HISS+SOC gives Sr$_{2}$AlO$_{3}$H [I4mm] (+3% biaxial strain in the (110) plane) a computed smallest direct gap of 6.429 eV. PET-OMAD-S (machine-learned potential) gives Sc$_{2}$RuIn [P4/mmm] (at 1 GPa) a min. optical phonon freq. at Γ (imag. as negative) of 114.7 cm^-1. DFT (PBEsol) predicts that Mn$_{2}$Ge [P6$_{3}$/mmc] (+1.5% shear strain between [0001] and [11-20]) has a magnetization M of 1.35 μB per atom. DFT (PBEsol) predicts that Sn4S2SeTe [P4mm] has a computed bandgap energy of 0.00 eV. MS-PBEl gives MgZr3P [Pm-3m] an average volume per atom of 23.7 A^3/atom. DFT (PBEsol) predicts that ThSeF$_{2}$ [Pmmn] has a reciprocal of the direction-averaged inverse hole effective mass of 0.483 m0, a G$_{H}$ of 43.87 GPa, a Hill Young's modulus E$_{H}$ of 116.7 GPa, a Voigt-Reuss-Hill Poisson ratio ν$_{VRH}$ of 0.330 and an isotropic aggregate V$_{P}$ of 4.490 km/s. DFT-LDA predicts that Sr$_{2}$MgBi$_{2}$ [Cmc2$_{1}$] has a reciprocal of the direction-averaged inverse hole effective mass of 0.765 m0. DFT (PBEsol) predicts that MgHg$_{2}$Te$_{3}$ [Imm2] (remark: without LO-TO splitting) has a highest phonon wavenumber at q = 0 (without LO–TO splitting) of 244 cm^-1. DFT (PBEsol) predicts that BiSb$_{3}$O$_{8}$ [C2] (remark: without LO-TO splitting) has a highest phonon wavenumber at q = 0 (without LO–TO splitting) of 746 cm^-1. DFT (PBEsol) predicts that Nb2V3Fe [R-3m] (-1.5% biaxial strain in the (0001) plane) (remark: without LO-TO splitting) has a highest phonon wavenumber at q = 0 (without LO–TO splitting) of 416 cm^-1. Measurements on unstrained V2O5 (Pmmn) find a smallest direct gap of 2.3 eV (powder, diffuse reflectance). sX-LDA gives B-V2O5 [C2/c] (+4.5% biaxial strain in the (010) plane) a computed smallest direct gap of 2.775 eV. r2SCAN+D3(BJ) predicts that 3R-AgAlO$_{2}$ (remark: doubtful: it includes the strain energy of another functional's geometry) has an E$_{form}$ of -2.26 eV per atom.